Calculated properties

Compound & Space group & Case & Method & Remark & Result & lab value \\
\hline
BaSr3I4Br4 & Pm, No. 6 & - & r2SCAN & - & effective mass of electrons 0.50 m0 & - \\
CoRuAg & I4mm, No. 107 & - & PET-OMat-S (machine-learned potential) & - & bulk modulus 141 GPa & - \\
Na3Ag3Sb2 & R-3m, No. 166 & uniaxial strain ε = -1% along [0001] & HSE06 & - & lowest optical-branch frequency at the BZ center (negative for an imaginary mode) 41.73 cm-1 & - \\
CsInO2 & R-3m, No. 166 & - & GW (G₀W₀@PBEsol) & - & computed bandgap energy 3.3 eV & - \\
D03 triiron aluminide & - & biaxially strained by +3.6% in the (111) plane & PBEsol & - & mean atomic volume 12 A^3/atom & - \\
GeZr3O8 & I-42m & on the lattice of HfZr3O8 & r²SCANh & - & computed direct gap E_g,dir 5.494 eV & - \\
D019 Fe3Sn & P63/mmc & +1.2% biaxial strain in the (0001) plane & SCAN+rVV10 & - & magnetic moment per atom 2.0 μB per atom & Fe3Sn (P63/mmc): net moment = 1.7 μB/atom (at 2 K, by SQUID magnetometry, on a single crystal) \\
Ir3Co & Pm-3m, No. 221 & in the Ir3Rh lattice & PBEsol & without LO-TO splitting & maximum zone-center phonon frequency (no LO-TO splitting) 173 cm-1 & - \\
Rb2CsKAg4Se4 & C2/m, No. 12 & - & r2SCAN & without LO-TO splitting & maximum zone-center phonon frequency (no LO-TO splitting) 172 cm-1 & - \\
MgCu2Cd & Fm-3m, No. 225 & - & mBEEF & - & DOS within ~0.2 eV of E_F 0.260 states/eV per atom; mean magnitude of the group velocity on the Fermi surface 13.00 10⁵ m/s & - \\
Be2ZnHgS4 & P-42m & -1% biaxial strain in the (001) plane & PBEsol & - & static k value 10 & - \\
Pb3ZnSe4 & Amm2 & - & WC & - & hole effective mass (harmonic mean over directions) 0.142 m0 & - \\
NbAu5 & Cmmm & -0.8% uniaxial strain along [001] & PBEsol & - & lowest optical-branch frequency at the BZ center (negative for an imaginary mode) 59.64 cm-1 & - \\
Sr2CaSnTe4 & P2/m & - & r2SCAN & - & computed bandgap energy 2.0 eV & - \\
Sc8Zr2ZnIn & I4/mmm & - & MACE-MPA-0 (machine-learned potential) & - & mean atomic volume 23 A^3/atom & - \\
Lu4S & R-3m, No. 166 & - & PBEsol & - & lowest optical-branch frequency at the BZ center (negative for an imaginary mode) 43.51 cm-1 & - \\
epsilon-indium monoselenide & - & uniaxial strain ε = +2.4% along [0001] & HSE06+D3 & - & computed bandgap energy 1.4 eV & unstrained InSe (P-6m2): band gap = 1.31 eV (4 K, near-band-edge photoluminescence peak) \\
HfPt2B2 & I4/mmm, No. 139 & - & PBEsol & without LO-TO splitting & maximum zone-center phonon frequency (no LO-TO splitting) 865 cm-1 & - \\
palladium monogermanide & R-3m, No. 166 & - & PBEsol & - & enthalpy of formation -0.3 eV per atom & - \\
Sr2CdSi & Amm2, No. 38 & in the Sr2InSi lattice & PBEsol & - & DOS within ~0.2 eV of E_F 0.720 states/eV per atom; mean magnitude of the group velocity on the Fermi surface 2.207 10⁵ m/s; ħω_p (directional average) 1.915 eV; (ρλ)_avg over directions 34.00 10⁻¹⁶ Ω m² & - \\
Y2Au2Sn & Immm, No. 71 & - & HSE06 & - & mean atomic volume 24 A^3/atom & - \\
ZrIn2Si & I4/mmm, No. 139 & - & r2SCAN & - & computed bandgap energy 0.0 eV & - \\
Hf5S2Se6Te2 & P3m1, No. 156 & - & r²SCAN+rVV10 & - & stiffness matrix element C33 36.36 GPa; stiffness matrix element C44 10.76 GPa; ν_VRH 0.216 & - \\
MgHg4S3Te2 & R3m, No. 160 & - & B3PW91 & - & computed bandgap energy 0.0 eV & - \\
Y3PSe2 & P-3m1, No. 164 & - & MS2 & - & computed bandgap energy 0.0 eV & - \\
Cs3Au2I & P4/mmm, No. 123 & - & HSE06 & doubtful: it includes the strain energy of another functional's geometry & enthalpy of formation -0.7 eV per atom & - \\
Ti6AgSn & P-6m2, No. 187 & - & r²SCAN+SOC & - & mean atomic volume 17 A^3/atom & - \\
K2NiBr5 & I4mm, No. 107 & - & r2SCAN & - & mean atomic volume 32 A^3/atom & - \\
Na3Sr3AsSb2 & P-62m & - & HSE06 & - & enthalpy of formation -1.0 eV per atom & - \\
Ca2Bi2O7 & C2/m, No. 12 & - & PBEsol & without LO-TO splitting & maximum zone-center phonon frequency (no LO-TO splitting) 708 cm-1 & - \\
NaBiSSe & R3m, No. 160 & - & PBEsol & - & static k value 38 & - \\
1T-NbTe2 & P-3m1 & -1% uniaxial strain along [1-100] & rVV10 & - & lowest optical-branch frequency at the BZ center (negative for an imaginary mode) 103.4 cm-1 & - \\